DFT results

[rev-vdW-DF2] MnSbTe3 in #12: first-shell ⟨d⟩ at the Sb site = 2.957 Å
[GGA-PBEsol] TiCo in Pm-3m (remark: doubtful): mean atomic volume = 12.6 Å³/atom
[GGA-PBEsol] MgTe in P63mc, +1% uniaxial strain along [11-20]: lattice parameter a = 4.554 Å, length of lattice vector c = 14.81 Å, ρ_calc = 3.766 g/cm^3, mean distance to the closest neighbouring atom = 2.789 Å, minimum first-shell coordination distance d_min of Mg = 2.787 Å, first-shell Mg bond distance (max.) = 2.796 Å [experiment: unstrained MgTe (β, wurtzite, P63mc): density = 3.81 g/cm³]
[r²SCAN] Ag2In3 in C2/m, at 0.5 GPa: calculated Eg = 0.00 eV
[r²SCAN] Ga2BN3 in #146: orientationally averaged effective hole mass (harmonic average) = 0.615 m₀
[rev-vdW-DF2] TiTa2NbC4 in #160, (0001) plane strained biaxially by -2%: density of states within about 0.2 eV of the Fermi energy = 0.298 states/eV per atom
[MACE-MPA-0+D3(BJ) (machine-learned potential)] ZrSiO4 (zirconium(IV) silicate) in #14: mean atomic volume = 10.2 Å³/atom [experiment: ZrSiO4 (I41/amd): volume = 10.88 Å³/atom (diffraction)]
[r²SCAN] CuCo2Ni in #187 (remark: doubtful: it includes the strain energy of another functional's geometry): heat of formation = 0.07 eV per atom
[MACE-MPA-0 (machine-learned potential)] Na3SbSeS3 in R3m, -1.5% biaxial strain in the (0001) plane: energy relative to the unstrained structure = 0.493 meV/atom, avg. in-plane stress (+ = tension) = -0.222 GPa
[GGA-PBEsol] Sc2C (discandium carbide) in #164: lattice parameter a = 3.291 Å, length of lattice vector c = 5.627 Å, ρ_calc = 3.207 g/cm^3, mean distance to the closest neighbouring atom = 2.260 Å
[PBE0] zinc-blende ZnSe in #216, (111) plane strained biaxially by +2%: calculated direct gap Eg,dir = 2.434 eV [experiment: unstrained ZnSe (cubic, F-43m): band gap = 2.67 eV (300 K)]
[LDA] InAl5N6 in #156: calculated direct gap Eg,dir = 1.478 eV
[SevenNet-0 (machine-learned potential)] Ni2GeSi in P21/m, -1% uniaxial strain along [010]: mean atomic volume = 12.9 Å³/atom
[SevenNet-0 (machine-learned potential)] Sr3HfTi2O9 in #65: mean atomic volume = 12.9 Å³/atom
[MACE-MPA-0 (machine-learned potential)] NbSnS4, 2D form: heat of formation = -0.62 eV per atom
[GGA-PBE] MoNbAg2Al4 in Pmm2: calculated Eg = 0.00 eV
[PET-OMat-S (machine-learned potential)] RuNbO4 in #65: bulk modulus K = 215 GPa
[WC] In2AlN3 in #71: average electron effective mass = 0.13 m₀
[GGA-PBEsol] La2ScO2 in #139 (remark: doubtful: a missing or small moment may come from starting with too little spin, or none): heat of formation = -2.03 eV per atom
[GGA-PBE] IrCoAl2 in #4: DOS at the Fermi level = 0.571 states/eV per atom, spin polarisation near the Fermi level = -13.34 %, maximum site-projected spin moment = 0.524 μ_B
[SevenNet-0 (machine-learned potential)] Al8C3Ge3 in #12 (remark: doubtful: it relaxed to a cell whose proportions differ from the given one's by over 8%): heat of formation = 0.05 eV per atom
[GGA-PBE] Ruddlesden-Popper Sr2MnO4, (001) plane strained biaxially by +1.6%: mean atomic volume = 13.4 Å³/atom [experiment: unstrained Sr2MnO4 (I4/mmm): volume = 12.80 Å³/atom (diffraction)]
[GGA-PBE] Cu2MnPtS4 in #121: magnetization M = 0.28 μB/atom
[LDA] 1T-SnSe2 in P-3m1, +4.5% shear strain between [1-100] and [11-20]: energy relative to the unstrained structure = 5.998 meV/atom, shear stress component = 1.741 GPa